{"formula": "cubic Pt1 Se8 Tl7", "sg": "Fm-3m", "xc": "r2SCAN", "volume [Å³ per atom]": 26.5}
{"formula": "Ca2InN", "sg": "Cmcm", "xc": "r2SCAN+rVV10", "volume [Å³ per atom]": 21.6, "observed": "volume = 22.16 Å³/atom (diffraction)"}
{"formula": "ReAlSi", "sg": "I4mm", "xc": "r2SCAN+rVV10", "volume [Å³ per atom]": 13.4}
{"formula": "orthorhombic Ca1 S4 Si1 Sn1", "sg": "Pnma", "xc": "r2SCAN", "volume [Å³ per atom]": 25.6}
{"formula": "Cu4TiS4", "sg": "I-42m", "xc": "r2SCAN+rVV10", "volume [Å³ per atom]": 16.9}
{"formula": "YBiNb2O8", "sg": "P2", "xc": "r2SCAN+rVV10", "volume [Å³ per atom]": 12.6}
{"formula": "tetragonal Se1 Si1 Th1", "sg": "I4/mmm", "xc": "r2SCAN+rVV10", "volume [Å³ per atom]": 23.4}
{"formula": "trigonal Hg1 Mo2 Pb1 S4", "sg": "P3m1", "xc": "r2SCAN", "volume [Å³ per atom]": 21.9}
{"formula": "monoclinic ordered CdSiSb0.4As1.6", "sg": "C2", "xc": "r2SCAN", "volume [Å³ per atom]": 25.1}
{"formula": "cubic Ac1 H3 Pd1", "sg": "Pm-3m", "xc": "r2SCAN", "volume [Å³ per atom]": 12.3}
{"formula": "SrSnGeSe4", "sg": "P21", "xc": "r2SCAN+rVV10", "volume [Å³ per atom]": 28.7}
{"formula": "cubic Sb1 Te3 Th4", "sg": "Pm-3m", "xc": "r2SCAN", "volume [Å³ per atom]": 31.8}
{"formula": "trigonal C3 Sn1 Th1", "sg": "P-3m1", "xc": "r2SCAN", "volume [Å³ per atom]": 16.9}
{"formula": "tetragonal Nb1 S1 Ta1", "sg": "P4/nmm", "xc": "LDA", "volume [Å³ per atom]": 16.1}
{"formula": "orthorhombic As1 Ir1 Sn1", "sg": "Pmn2_1", "xc": "r2SCAN", "volume [Å³ per atom]": 19.4}
{"formula": "zinc-blende gallium(III) phosphide", "sg": "F-43m", "xc": "r2SCAN", "volume [Å³ per atom]": 20.2, "observed": "volume = 20.24 Å³/atom (diffraction)"}